{"compound": "tungsten dinitride (WN2)", "space_group": "No. 187", "method": "DFT (PBEsol)", "B0 [GPa]": 378}
{"compound": "rocksalt zirconium(III) nitride", "space_group": "No. 225", "method": "DFT-LDA", "B0 [GPa]": 283, "observed": "bulk modulus 216 GPa (single crystal, from measured single-crystal elastic constants)"}
{"compound": "InMo3", "space_group": "No. 225", "method": "DFT (PBE)", "B0 [GPa]": 202}
{"compound": "NbSn3S8", "space_group": "No. 164", "method": "vdW-DF-C09", "B0 [GPa]": 43}
{"compound": "AISe (AgInSe2)", "space_group": "No. 129", "method": "PET-OMat-S (machine-learned potential)", "B0 [GPa]": 55, "observed": "AgInSe2 (chalcopyrite, I-42d): bulk modulus 42 GPa"}
{"compound": "zinc-blende ZnS", "space_group": "F-43m", "method": "Stillinger-Weber (force field)", "B0 [GPa]": 79, "observed": "bulk modulus 76.9 GPa (sphalerite)"}
{"compound": "Si4C3Sn", "space_group": "No. 156", "method": "GFN1-xTB (tight binding)", "B0 [GPa]": 137}
{"compound": "zincblende cadmium(II) telluride", "space_group": "No. 216", "method": "DFT (PBEsol)", "B0 [GPa]": 41, "observed": "bulk modulus 42 GPa (cubic ZnS type, mean cation polyhedral modulus, equals crystal's by symmetry)"}
{"compound": "Na6B2Se5S", "space_group": "No. 1", "method": "PET-OMat-S (machine-learned potential)", "B0 [GPa]": 15}
{"compound": "In2AlGaP2As2", "space_group": "No. 6", "method": "DFT (PBEsol)", "B0 [GPa]": 68}
{"compound": "NbCoPb", "space_group": "No. 216", "method": "DFT (PBE)", "B0 [GPa]": 146}
{"compound": "zincblende cadmium(II) sulfide", "space_group": "No. 216", "method": "DFT (PBE)", "B0 [GPa]": 54, "observed": "CdS (wurtzite, P63mc): bulk modulus 62 GPa (298 K)"}
{"compound": "Co2PtPdSi2", "space_group": "No. 115", "method": "DFT (PBE)", "B0 [GPa]": 188}
{"compound": "Al4Co3Ru", "space_group": "No. 229", "method": "DFT (PBE)", "B0 [GPa]": 186}
{"compound": "Ga4Al2P3Sb3", "space_group": "No. 8", "method": "MACE-MPA-0 (machine-learned potential)", "B0 [GPa]": 67}
{"compound": "bcc elemental sodium", "method": "DFT (PBEsol)", "B0 [GPa]": 8, "observed": "bulk modulus 6.3 GPa (bcc)"}
{"compound": "ordered Cd0.5Hg0.5Te", "space_group": "No. 115", "method": "DFT (PBEsol)", "B0 [GPa]": 42}
{"compound": "Cd3SSeTe", "space_group": "No. 8", "method": "Stillinger-Weber (force field)", "B0 [GPa]": 51}
{"compound": "InGaAl2N4", "space_group": "No. 6", "method": "PET-OMAD-S (machine-learned potential)", "B0 [GPa]": 173}
{"compound": "LaY5Nb2O14", "space_group": "No. 12", "method": "MACE-MPA-0 (machine-learned potential)", "B0 [GPa]": 133}
{"compound": "Cr2Te3", "space_group": "R-3", "method": "PET-OMat-S (machine-learned potential)", "B0 [GPa]": 33}
{"compound": "Al5GaN4AsP", "space_group": "No. 143", "method": "DFT (PBEsol)", "B0 [GPa]": 134}
{"compound": "Co2Ni2Cu3Pd", "space_group": "No. 25", "method": "EAM (force field)", "B0 [GPa]": 139}
{"compound": "In8AsP3Sb4", "space_group": "No. 156", "method": "PET-OMAD-S (machine-learned potential)", "B0 [GPa]": 49}